DFT results

PBEsol+D3(BJ) gives HfBa<sub>2</sub>Se<sub>4</sub> (space group No. 139) ((001) plane strained biaxially by +1%) a calculated smallest direct gap of 0.445 eV. DFT (PBEsol) predicts that trigonal BaSi<sub>2</sub> (space group No. 164) (uniaxial strain ∥ [0001]: -2.4%) has a volume of 24.3 Å³ per atom. As measured, unstrained BaSi2 (P-3m1) has a volume of 25.20 Å³/atom (diffraction). PET-OMAD-S (machine-learned potential) predicts that WVNbTi (space group No. 216) ((001) plane strained biaxially by -0.75%) has a volume of 15.4 Å³ per atom. DFT (PBEsol) predicts that ZrHfN (space group No. 156) has a volume of 15.6 Å³ per atom. rVV10 gives NS<sub>2</sub>O (space group No. 2) a formation energy of -0.19 eV per atom. DFT (r2SCAN) gives GaHg<sub>2</sub>AgSeS<sub>3</sub> (space group No. 8) a highest zone-centre vibration of the computed cell of 328.9 cm⁻¹ and an energy of mixing from AgHg2GaSe4 and AgHg2GaS4 in the I-42m structure of 2.501 meV/atom. PET-MAD-S 1.6 (machine-learned potential) gives SnKH (space group No. 11) (remark: without LO-TO splitting) a highest zone-center phonon of 1542 cm⁻¹. DFT (r2SCAN) predicts that CsRbV2N4 (space group F-43m) (+2% uniaxial strain along [110], other dimensions held) has an energy relative to the unstrained cell of 4.000 meV/atom and a uniaxial stress, positive in tension of 3.571 GPa. vdW-DF3-opt1 gives AlIn<sub>4</sub>P<sub>4</sub>Sb (space group No. 160) a volume of 26.2 Å³ per atom. DFT (PBEsol) gives RuWTa<sub>2</sub> (space group No. 225) a Poisson's ratio (Hill average) of 0.297, a longitudinal speed of sound in a polycrystal of 5.145 km/s, a transverse speed of sound in a polycrystal of 2.764 km/s and an elastic Debye temperature of 364.8 K. DFT (r2SCAN) gives Mg<sub>4</sub>N<sub>2</sub>Se (space group No. 63) (remark: without LO-TO splitting) a highest zone-center phonon of 632 cm⁻¹. DFT (LDA) gives VPt<sub>3</sub>Se<sub>2</sub>Te<sub>6</sub> (space group No. 156) (remark: doubtful) a formation energy of -0.14 eV per atom.